TiMoC (space group I-4m2), on the lattice of VMoC by r2SCAN -> computed bandgap 0.00 eV
Zr2TiN3 (space group P-3m1, #164) by MACE-MPA-0 (machine-learned potential) -> ΔEf -1.71 eV atom⁻¹
K2PdBr4 (space group P4/mmm, #123) by PBEsol (remark: without LO-TO splitting) -> highest optical phonon frequency at Γ 258 cm^-1 [experiment: highest zone-centre phonon = 254 cm⁻¹ (powder, far-infrared spectrum)]
rutile RhO2, (110) biaxial strain, ε∥ = -4.5%, ε⊥ = 0 by PBEsol -> average nearest-neighbor distance 1.873 angstrom, smallest first-neighbour distance of rhodium 1.841 angstrom, longest center-to-vertex distance in the Rh coordination polyhedron 1.925 angstrom
LiBGeS4 (space group I-4, #82) by PBEsol -> frequency of the lowest Γ-point optical mode (negative values denote imaginary frequencies) 113.6 cm^-1, orientation-averaged phonon thermal conductivity at 300 K 8.050 W/m-K, lattice contribution to the thermal conductivity normal to the c axis at 300 K 7.780 W/m-K, c-axis lattice thermal conductivity at 300 K 8.592 W/m-K, mean phonon thermal conductivity κph at 300 K, excluding phonon-isotope scattering 8.189 W/m-K
delta-Al3Ni2 (space group P-3m1, #164) by PBEsol (remark: without LO-TO splitting) -> highest optical phonon frequency at Γ 380 cm^-1
Lu (space group P63/mmc), at 1 GPa by PBEsol -> lattice constant a 3.425 angstrom, unit-cell parameter c 5.318 angstrom, theoretical density 10.76 g/cm^3, average nearest-neighbor distance 3.313 angstrom, smallest first-neighbour distance of lutetium 3.313 angstrom, longest center-to-vertex distance in the Lu coordination polyhedron 3.425 angstrom [experiment: Lu (hcp, P63/mmc) at ambient pressure: a = 3.5, c = 5.56 Å (298 K); Lu (α, hcp, P63/mmc) at ambient pressure: density = 9.84 g/cm³ (293 K)]
hexagonal Li3P (space group P6_3/mmc, #194), (11-20) biaxial strain, ε∥ = +2%, ε⊥ = 0 by r2SCAN -> reciprocal of the direction-averaged inverse hole effective mass 0.608 mₑ, elastic strain energy 3.618 meV atom⁻¹, direction-averaged in-plane stress σip (positive for tension) 1.924 GPa
hexagonal ZnTe (space group P6_3mc, #186) by LDA -> electron effective mass m* 0.08 mₑ [experiment: ZnTe (F-43m): electron mass = 0.13 m_e]
antiperovskite Ca3NBi, fixed Ca3NSb cell by HSE03 -> computed lowest direct band-gap energy E_dir 0.812 eV
CdAl2O4 (space group Fd-3m), on the lattice of ZnAl2O4 by HSE06@PBE -> computed bandgap 5.05 eV
InYNAs (space group P3m1) by LDA -> electron effective mass m* 0.13 mₑ
sphalerite-type CdTe, (001) biaxial strain, ε∥ = +2.4%, ε⊥ = 0 by PBE0 -> computed bandgap 1.90 eV [experiment: unstrained CdTe (F-43m): band gap = 1.45 eV (298 K)]
Sr2CuO3 (space group Immm, #71) by PBEsol (remark: without LO-TO splitting) -> highest optical phonon frequency at Γ 529 cm^-1
Cu2InAlO4 (space group R-3m) by PBEsol -> elastic tensor component C33 451.6 GPa, elastic tensor component C44 24.92 GPa, νH 0.355, isotropic aggregate VP 6.073 km s⁻¹, transverse wave speed cT in a polycrystalline solid 2.875 km s⁻¹, θD^el 423.5 K
NbMo2CN2 (space group P-6m2, #187) by PBEsol -> product of resistivity and electron mean free path in the ab plane 13.00 10⁻¹⁶ Ω m², ρ0 × λ (∥ c) 16.74 10⁻¹⁶ Ω m², νH 0.227, isotropic aggregate VP 8.866 km s⁻¹, transverse wave speed cT in a polycrystalline solid 5.271 km s⁻¹, θD^el 800.9 K
NaZnF3 (space group Pm-3m, #221) by r2SCAN -> computed bandgap 3.96 eV
zinc-blende AlP (space group F-43m, #216), +2.4% axial strain in the [001] direction by LDA -> electron effective mass m* 0.32 mₑ
half-Heusler LiZnAs (space group F-43m, #216) by PBEsol -> isotropic shear modulus μ (Hill approximation) 43.90 GPa, polycrystalline Young's modulus (Hill) 106.0 GPa, elastic tensor component C11 109.8 GPa, elastic tensor component C12 35.68 GPa, elastic tensor component C44 49.16 GPa, νH 0.207
K2Te (space group Fm-3m) by optB88-vdW -> V/N 44.7 Å³ per atom [experiment: volume = 46.50 Å³/atom (diffraction)]
NaCl-type CsI by GLLB-SC -> computed bandgap 7.57 eV [experiment: CsI (Pm-3m): band gap = 6.2 eV]
KLiTe (space group P4/nmm, #129) by PBEsol (remark: without LO-TO splitting) -> highest optical phonon frequency at Γ 334 cm^-1
BeCdSeTe (space group Pmm2, #25) by PET-OMAD-S (machine-learned potential) -> K0 55 GPa
HfVMoC2 (space group R3m) by PET-OMat-S (machine-learned potential) -> ΔEf -0.48 eV atom⁻¹